| compound | space group | system | method | result | expt. |
|---|---|---|---|---|---|
| CaNi₆Be₆ | I4/mmm | - | DFT (r2SCAN) | net magnetic moment μ 0.0 μB per atom | - |
| Li2TiVO4 | I-4m2 | - | DFT (r2SCAN) | net magnetic moment μ 0.0 μB per atom | - |
| MnGeO4 | I41md | - | DFT (PBEsol) | theoretical density 5.72 g/cc | - |
| BeCN₂ | I-4m2 | compare: structure | DFT (LDA) | LDA-calculated energy gap 3.47 eV | - |
| RbTaTe3 | P63/mmc | - | HSEsol | theoretical density 6.12 g/cc | - |
| KGe₂N₃ | Pbcn | - | DD-r2SCANH with spin-orbit coupling | calculated E_gap 4.0 eV | - |
| Ni9Ga | P4/m | no spin | DFT (PBE) | bulk elastic modulus 195 GPa | - |
| LiF | - | - | r2SCAN, harmonic | softest optical mode frequency at the Γ point (r2SCAN, negative for an unstable mode) 319 cm-1; highest q = 0 phonon frequency from the analytic part of the r2SCAN dynamical matrix 319 cm-1; lowest wavenumber of the cell-doubling phonons calculated with r2SCAN (negative if imaginary) 221 cm-1; most negative vibrational frequency with the r2SCAN meta-GGA (0 if all frequencies are real) 0 cm-1; maximum phonon wavenumber at the r2SCAN level 659 cm-1; mode-averaged phonon frequency ω_avg from the r2SCAN meta-GGA 336 cm-1 | highest zone-centre phonon 305.2 cm⁻¹ |
| Cr₂ThSi₂O₈ | P422 | - | r2SCAN+U | atomic volume 11 A^3/atom | - |
| Th₃Pt₃Sb₄ | I-43d | - | r2SCAN+rVV10 | theoretical density 12.13 g/cc; E_coh per atom 6.13 eV atom⁻¹ | - |
| CoRh₃S₈ | R-3 | - | DFT (r2SCAN) | net magnetic moment μ 0.2 μB per atom | - |
| LiLa2RuO6 | R-3 | - | r2SCAN+rVV10 | energy of the lowest non-ferromagnetic order relative to the ferromagnetic state -29 meV per magnetic atom | - |